Computed values

Crystal; Symmetry; Theory; Volume per atom [Å³/atom]; observed
TiCoSi; C2/m, monoclinic; DFT-PBEsol; 14.1; -
Ca4AuSnN2; Amm2, orthorhombic; DFT (LDA); 19.5; -
Pb4Se3Te; Imm2, orthorhombic; PET-MAD-S 1.6 (machine-learned potential); 31.1; -
FrRuF6; R-3m; r2SCAN+D3(BJ); 18.9; -
V6AsP; Pm-3, cubic; DFT-PBEsol; 12.4; -
Hf2ZrPt2Se10; Cm, monoclinic; rev-vdW-DF2; 24.0; -
Pd2Ag5; C2/c, monoclinic; DFT-r2SCAN; 16.5; -
geikielite (MgTiO3); -; DFT-PBEsol; 10.2; volume = 10.25 Å³/atom (diffraction)
K4CdBi2; R-3m, rhombohedral; DFT-HSE06; 47.8; -
Zr2TiGa2; P4/mbm, tetragonal; r2SCAN+D3(BJ)-ATM; 18.8; -
SnO2; P63/mmc, hexagonal; DFT-r2SCAN; 28.8; SnO2 (P42/mnm): volume = 11.91 Å³/atom (diffraction)
HfZrTa2Si2; I4mm; DFT-r2SCAN; 17.9; -
2H-WS2; P63/mmc; rev-vdW-DF2; 18.0; volume = 17.68 Å³/atom (diffraction)
Y2VAsO8; I-4m2; DFT-HSE06; 13.2; -
K2SiAs2; Ibam, orthorhombic; MACE-MPA-0+D3(BJ) (machine-learned potential); 28.5; -
BaPdBiSb; Cmcm, orthorhombic; PET-OMat-S (machine-learned potential); 30.4; -
CaPdO3; Cmcm, orthorhombic; MS2; 11.3; -
Zr2FeSi2; C2/m, monoclinic; SG4; 15.7; -
Mn3Al3SiGe2; Fmm2, orthorhombic; SevenNet-0 (machine-learned potential); 13.1; -
CsRbIn2As2O; Cm, monoclinic; DFT-r2SCAN; 29.1; -
Zn8S3O2SeTe2; Pmm2; DFT-r2SCAN; 19.8; -
AgCu3Ni2Sn2; C2/m, monoclinic; DFT-r2SCAN; 14.3; -
Mn5Co; Cmmm; MEAM (force field); 12.1; -
Y4AgIn; P4/mmm, tetragonal; DFT-r2SCAN; 28.3; -